Calculated properties

Pd3P2S8 (palladium thiophosphate) in P-3m1 was studied in r2SCAN+rVV10, where its formation energy equals -0.38 eV/atom.

Within DFT-r2SCAN, Gd2Ru5B4 in Fmmm is found to have a net magnetic moment of 1.21 μB/atom.

LaPt3 in Pm-3m was studied in r2SCAN+rVV10, where its net magnetic moment equals 0.00 μB/atom.

ZnTe:P (10% ZnSe, [P] = 10^16 cm⁻³, growth temperature 1000 °C, anion share 0.4) was studied in VASP (PBEsol with hybrid band edges), where its log10 of the holes per cm³ equals 17.10, its log10 of the compensating charge per cm³ equals 14.37 and its supersaturation equals -1.22 eV.

Within DFT-r2SCAN, Pb2ZnF6 in Cmce is found to have a formation energy of -2.58 eV/atom.

Within a learned potential, on a structure that the potential relaxed and DFT didn't, Pr3Ni2RuAl3 in P-62m is found to have a volume by a learned potential, on a structure that it relaxed and DFT didn't of 19.48 Å³ per atom, a formation energy by a learned potential, on a structure that it relaxed and DFT didn't of -0.499 eV per atom and an energy above rivals by a learned potential, on a structure that it relaxed and DFT didn't of 34 meV per atom.

Ga3AlO6 in R3 was studied in DFT-HSE06, where its theoretical band gap equals 5.22 eV. As measured, Al0.5Ga1.5O3 (alloy, monoclinic beta, C2/m) has a band gap of 5.15 eV (film, XPS energy loss onset).

Within DFT-r2SCAN, HfO2: polar orthorhombic HfO2 with 1 La, 1 O, 1 Y and 2 H added, and 2 Hf removed, in charge state −2, structure ff9621 is found to have an energy from the start of -0.79 eV.

Zn3TeSe2 in P3m1 was studied in DFT-HSE06, where its theoretical band gap equals 1.56 eV.

SnAs2O7 in C2/c was studied in DFT-HSE06, where its theoretical least direct gap equals 4.71 eV.

Within DFT-r2SCAN, BaLaAl4 in P6/mmm is found to have a volume of 28.7 Å³/atom.

palladium homoepitaxy on the (100) surface at a growth temperature of 350 K and a growth rate of 0.003 ML/s was studied in PBE hop and exchange barriers with kinetic Monte Carlo, where its atoms swapped into the seed equals 0.0 %.

Within DFT-r2SCAN, CeBe2N2 in I4/mmm is found to have a density of 6.29 g/cm³, an energy above competing phases of 154 meV/atom, a cohesive energy of 5.38 eV/atom and a states at Fermi level of 0.38 per eV per atom.

Within DFT-r2SCAN, Rb2B2As2O7 in R-3m is found to have a volume of 13.9 Å³/atom.

The (01-18) surface of Li2Ca3Rh7 in R-3m was studied in DFT-r2SCAN, where its surface energy equals 1.33 J/m2.

The (114) surface of CuZnS2 in P-4m2 was studied in DFT-r2SCAN, where its work function equals 5.98 eV.

Within DFT-r2SCAN, the (112) surface of DyCoSi3 in I4mm (no spin) is found to have a surface energy of 1.43 J/m2.

The (10-1) surface of Tl3AgO2F4 in P21/m was studied in r2SCAN+rVV10, where its surface energy equals 0.44 J/m2.

Within DFT-r2SCAN, Mg3Pt2AuIn3 in P-62m is found to have a formation energy of -0.55 eV/atom.

Within DFT-r2SCAN, Rh2PdPt in R3m is found to have a density of 14.60 g/cm³, an energy above competing phases of 31 meV/atom, a cohesive energy of 5.16 eV/atom and a states at Fermi level of 1.56 per eV per atom.

LiSmS2 in R-3m was studied in DFT-HSE06 (remark: 4f levels left out), where its theoretical least direct gap equals 3.59 eV.

Tl solute in Ag under −1.3 GPa at T = 395 °C was studied in PBEsol barriers and modes in the five-frequency model (remark: positive pressure is hydrostatic tension), where its log10 of the solute's D in cm²/s equals -14.90.

A neutral vacancy on the oxygen sublattice (VO) in Sr2MnFeO6 in Fm-3m (oxygen chemical potential at its upper limit) was studied in DFT-r2SCAN, where its formation energy equals 0.99 eV.

a (100)-oriented Pb5Sn4Te10 surface in P4/m was studied in DFT-r2SCAN, where its surface energy equals 0.21 J/m2.